First-principles data

## KAg2AsO4 [I-42m]
GGA-PBE results
average volume per atom: 16 Å^3/atom
experimental value: volume 15.42 Å³/atom (293 K, diffraction)

## Ni3Sn2 [Pnma], -1% biaxial strain in the (001) plane
GGA-PBEsol results
average volume per atom: 14 Å^3/atom

## HO3Ta [R-3]
RPBE results
average volume per atom: 12 Å^3/atom

## Cd4SSe2Te [Pmm2]
GGA-PBEsol results
average volume per atom: 29 Å^3/atom

## GeSi3 [P3m1]
CHGNet 0.3.0 (machine-learned potential) results
average volume per atom: 21 Å^3/atom

## Hf3MoN6WZr [R3], +1.2% isotropic strain within the (0001) plane
MACE-MPA-0 (machine-learned potential) results
average volume per atom: 12 Å^3/atom

## O6Sr2TiZr [P4mm]
SevenNet-0 (machine-learned potential) results
average volume per atom: 14 Å^3/atom

## MnP-type NiSi [Pnma], +2.4% biaxial strain in the (100) plane
GGA-PBE results
average volume per atom: 13 Å^3/atom
experimental value: unstrained NiSi (Pnma): volume 12.15 Å³/atom (diffraction)